Simulation summary

Pt₃RbB₂ (P6/mmm)
functional: PBE
net magnetization: 0.00 μB per atom

VCoLa₂O₆ (P2₁/c)
functional: PBE
crystallographic density Dx: 6.61 g/cm^3
E_hull (compound itself excluded from the hull): 152 meV per atom
cohesive energy (E_coh): 6.39 eV per atom
DOS(EF): 0.29 per eV per atom

InAgTe₂ (Ibam)
functional: r2SCAN+rVV10
volume per atom: 31.2 Å³/atom
measured: InAgTe2 (I-42d): volume 33.02 Å³/atom (diffraction)

MnNiTl₂Cl₆ (P4/mmm)
functional: r2SCAN+U
crystallographic density Dx: 5.09 g/cm^3
E_hull (compound itself excluded from the hull): 26 meV per atom

MnCs₂Cl₄F₂ (I4/mmm)
functional: r2SCAN+U+rVV10
spin polarisation of the current along its most favourable direction: 0.0 %
largest altermagnetic splitting between spin-up and spin-down bands: 0.00 eV
avg. altermagnetic splitting ΔE_avg: 0.000 eV

Cd₃Na (Fm3̄m)
functional: r2SCAN
crystallographic density Dx: 6.76 g/cm^3
cohesive energy (E_coh): 1.15 eV per atom
DOS(EF): 0.29 per eV per atom

NaMnO₄H₄ (P1̄)
functional: r2SCAN+U+rVV10
E_f: -1.46 eV per atom

Th3ON2Te3 (P-4m2)
functional: HSE06
calculated direct band gap: 0.33 eV

FeTlCl₄ (I4₁/a)
functional: r2SCAN+U+rVV10
E_f: -1.11 eV per atom

Bi₅Pr₄Li₂K₄ (P3̄m1)
functional: the Hubbard-I limit (on PBEsol, with multiplets scaled to measurement)
Hubbard-I f-ion valence: 3
Hubbard-I charge-transfer energy ΔCT (filled bands → f shell): 2.4 eV

LaAuAl (P-6m2)
functional: r2SCAN
crystallographic density Dx: 8.26 g/cm^3
E_hull (compound itself excluded from the hull): 38 meV per atom
DOS(EF): 0.80 per eV per atom

NbSi (Pnma)
functional: r2SCAN
crystallographic density Dx: 6.54 g/cm^3
E_hull (compound itself excluded from the hull): 60 meV per atom
cohesive energy (E_coh): 6.14 eV per atom
DOS(EF): 0.54 per eV per atom

Al₉Mn₈Ce₂ (R3̄m)
functional: r2SCAN
volume per atom: 16.9 Å³/atom

PdEuAs (P6₃/mmc)
functional: PBE
E_f: -1.05 eV per atom

U₄Li₂O₁₃ (I4/mmm)
functional: r2SCAN+U
E_f: -3.03 eV per atom

Fe₂CsO₄ (P6₃22)
functional: r2SCAN
E_f: -1.62 eV per atom

BiCs₃Br₆ (R3̄c)
functional: PBE
net magnetization: 0.00 μB per atom

PbEuLi₂ (Fm3̄m)
functional: r2SCAN
net magnetization: 0.00 μB per atom

Li₂CuO₄ (P2/m)
functional: PBE
net magnetization: 0.00 μB per atom

PbBr₃ (Fm3̄m)
functional: HSE06
volume per atom: 45.6 Å³/atom

Ga2Zr3N4 (R-3m)
functional: PBE
bulk modulus B: 95 GPa

Ni₃Cs₂Se₄ (Fmmm)
functional: PBE
calculated direct band gap: 0.76 eV

Sn₂BiSe₂Br₃ (Cmc2₁)
functional: r2SCAN+rVV10
calculated direct band gap: 1.26 eV

CaY (Pm-3m)
functional: PBE
volume per atom: 35.8 Å³/atom